First-principles data

According to SevenNet-0 (machine-learned potential), Th₂Ag [I4/mcm] (on the lattice of Th2Cu) (remark: without LO-TO splitting) has an ω_max(Γ) of 167 1/cm. At the PBEsol level, CdCoO₂ [P4̄m2] (-0.5% uniaxial strain along [110]) (remark: doubtful) shows a density of states within about 0.4 eV of the Fermi energy of 0.499 states/eV per atom. According to r²SCAN, GaBAs₂ [P3m1] (remark: doubtful) has a density of states within about 0.2 eV of the Fermi energy of 0.017 states/eV per atom. According to revPBE, Ge₂SeSO₆ [Pm] (remark: doubtful: it includes the strain energy of another functional's geometry) has a formation energy per atom of -0.81 eV/atom. According to r²SCAN, TiZrN₂ [P4/mmm] has an average volume per atom of 10.9 A^3/atom. At the PBEsol level, TaNb₇N₈ [Fmm2] (-3% uniaxial strain along [001]) shows a d_max from Nb to its first coordination shell of 2.219 angstrom and a mean ε_trans of 0.717 %. At the PBEsol level, Pb₂Si₃C₃Sn₂ [R3m] (at 16 GPa) shows a density of states within about 0.2 eV of the Fermi energy of 0.275 states/eV per atom. According to PBE, Li₄PbSe₂I₂ [P4/mmm] (+1.2% uniaxial strain along [100]) has a c-axis lattice parameter of 11.45 angstrom, a theoretical density of 4.197 g/cm³, a mean NN distance of 2.703 angstrom, a d_min(I–first shell) of 3.055 angstrom, a d_max from I to its first coordination shell of 3.344 angstrom and a mean ε_trans of -0.371 %. At the PBE level, Ta₃NiGa₂B [Fd3̄m] shows a largest local magnetic moment (spin contribution) of 0.000 μB. At the PBEsol level, Li₃OCl [Pm3̄m] (+1.5% biaxial strain in the (111) plane) shows a static k value of 16.5. According to rSCAN, TlAl2CAs [P4mm] (on the lattice of TlAl2CP) (remark: doubtful) has a density of states within about 0.2 eV of the Fermi energy of 0.071 states/eV per atom. At the MACE-MPA-0+D3(BJ) (machine-learned potential) level, anatase HfO₂ shows an average volume per atom of 14.1 A^3/atom. In experiments on HfO2 (P21/c), the volume is 11.53 Å³/atom (diffraction). According to PET-MAD-S 1.6 (machine-learned potential), AgGaSeTe [Cm] (-2.4% uniaxial strain along [001]) has an average volume per atom of 23.1 A^3/atom. According to rev-vdW-DF2, Co2PCl [R3m] has an average volume per atom of 16.5 A^3/atom. At the PW91 level, a 2D form of BiSbSeTe₂ (+4.5% uniaxial strain in its plane, at right angles to a shortest lattice vector) shows an IP of 5.08 eV. At the MACE-MPA-0 (machine-learned potential) level, NiAs-type NiS (started as P-3m1) shows an average volume per atom of 13.5 A^3/atom. In the lab, NiS (P63/mmc) shows a volume of 13.71 Å³/atom (300 K, diffraction). At the PBE+D3(BJ) level, MgCdZn₂S₄ [P3m1] (+1.5% uniaxial strain along [11-20]) shows a hole effective mass (harmonic mean over directions) of 0.546 m0, an E_strain of 1.028 meV atom⁻¹ and a stress along the uniaxial loading direction (positive for tension) of 0.927 GPa. According to WC, TaPtSi₂ [Pmn2₁] (remark: doubtful: it includes the strain energy of another functional's geometry) has a formation energy per atom of -0.44 eV/atom. According to PBE, hexagonal GaN (remark: doubtful: it includes the strain energy of another functional's geometry) has a formation energy per atom of -0.45 eV/atom. In the lab, GaN (P63mc) shows a formation enthalpy of -130 kJ/mol (a quantity whose measured values have been debated). At the SevenNet-l3i5 (machine-learned potential) level, Zn2SO4 [P2/c] shows an average volume per atom of 15.2 A^3/atom. At the SevenNet-l3i5 (machine-learned potential) level, Li₅Ta₄O₈ [F4̄3m] (remark: without LO-TO splitting) shows an ω_max(Γ) of 704 1/cm. At the PBE level, MgFeCr4O8 [Imm2] (+1.5% uniaxial strain along [100], other dimensions held) shows a largest local magnetic moment (spin contribution) of 3.442 μB, an E_strain of 1.870 meV atom⁻¹ and a stress along the uniaxial loading direction (positive for tension) of 4.229 GPa. According to PBE+D4, a sheet of BiSbTe3 (+1.5% uniaxial strain in its plane, at right angles to a shortest lattice vector, other dimensions held) has an IP of 5.16 eV. At the PBE level, rock-salt TaC (-1% biaxial strain in the (001) plane) shows a density of states within about 0.2 eV of the Fermi energy of 0.310 states/eV per atom, an average band velocity magnitude at EF of 9.750 10⁵ m/s, an E_strain of 6.173 meV atom⁻¹ and a mean in-plane normal stress in the tension-positive convention of -8.955 GPa. At the PET-MAD-S 1.6 (machine-learned potential) level, K2Na3F5 [I4/mmm] shows a Hill shear modulus of 23.40 GPa, a modulus of elasticity (Hill average) of 58.79 GPa, a c11 of 68.57 GPa, a c12 of 34.93 GPa, a c13 of 15.66 GPa and a c33 of 92.17 GPa. According to PBE, PbLi₂Sn [Fm3̄m] (+3% shear strain between [110] and [001]) has a mean NN distance of 2.994 angstrom, a d_min(Li–first shell) of 2.991 angstrom and a d_max from Li to its first coordination shell of 3.090 angstrom. According to PBE, SiO₂ [Fd3̄m] has a calculated electronic band gap of 5.39 eV. In experiments on SiO2 (quartz, P3121), the band gap is 9.0 eV (approximate). At the PET-OMat-S (machine-learned potential) level, In₂AlSbAs₂ [I4̄m2] (remark: without LO-TO splitting) shows an ω_max(Γ) of 317 1/cm. According to PBE, InAlO₃ [R3c] has a c33 of 242.3 GPa and a c44 of 83.52 GPa. At the PBEsol level, Sn₇Si [P3m1] (+1.5% biaxial strain in the (10-10) plane) shows an E_strain of 4.018 meV atom⁻¹ and a mean in-plane normal stress in the tension-positive convention of 1.229 GPa. At the PBE level, C14 Laves phase TiFe₂ [P6₃/mmc] shows a density of states within about 0.4 eV of the Fermi energy of 1.134 states/eV per atom, a spin polarization near the Fermi level of -7.18 % and a largest local magnetic moment (spin contribution) of 1.677 μB. When it is measured, the ordered moment is 1.4 μB (for Fe, the largest, on the 6h site, at 4 K). At the r²SCAN+D3(BJ) level, wurtzite GaAs shows a c33 of 170.6 GPa, a c44 of 38.25 GPa, a νH of 0.246, an empirical Vickers hardness estimate of 7.103 GPa, a polycrystalline longitudinal sound velocity of 5.123 km/s and a transverse acoustic velocity vT in polycrystalline form of 2.974 km/s. Experimentally, GaAs (F-43m) has a Poisson's ratio of 0.24, a Knoop hardness of 7.5 GPa, a longitudinal speed of sound of 5.2 km/s (293 K) and a transverse speed of sound of 3.35 km/s (300 K).